{"compound": "ZrSnTe4", "system": "sheet, +2% biaxial strain in its plane", "method": "DFT-PBE", "energy relative to the unstrained cell [meV/atom]": 5.291, "mean in-plane stress, positive in tension [N/m]": 0.954}
{"compound": "trigonal InGa3Te2Se2", "space_group": "P3m1", "method": "PET-OMat-S+D3(BJ) (machine-learned potential)", "bulk modulus [GPa]": 25}
{"compound": "BaVS3", "space_group": "P63/mmc", "system": "+3% shear strain between [0001] and [1-100]", "method": "optB88-vdW", "magnetic moment [μB/atom]": 0.14}
{"compound": "CuInAsCl", "space_group": "I212121", "system": "-1% biaxial strain in the (100) plane", "method": "DFT-PBEsol", "longest distance from Cu to its first shell of neighbours [Å]": 2.416, "strain normal to the (100) plane [%]": 1.255}
{"compound": "HgSn2ZnO4", "space_group": "P4mm", "method": "rev-vdW-DF2", "density of states within about 0.2 eV of the Fermi level [states/eV per atom]": 0.077}
{"compound": "tetragonal Pb2CoZnO4", "space_group": "P4/mmm", "method": "DFT-PBEsol", "lattice constant a [Å]": 3.857, "lattice constant c [Å]": 7.914, "density [g/cm³]": 8.501, "mean distance to the nearest neighbour [Å]": 2.030}
{"compound": "cubic BaTiO3", "space_group": "Pm-3m", "measured": "volume 12.87 Å³/atom (diffraction)", "method": "DFT-r2SCAN", "volume [Å³/atom]": 12.7}
{"compound": "Pb3Zn2S3Se2", "space_group": "Cm", "method": "DFT-r2SCAN", "hole mass (harmonic mean over directions) [m_e]": 0.756}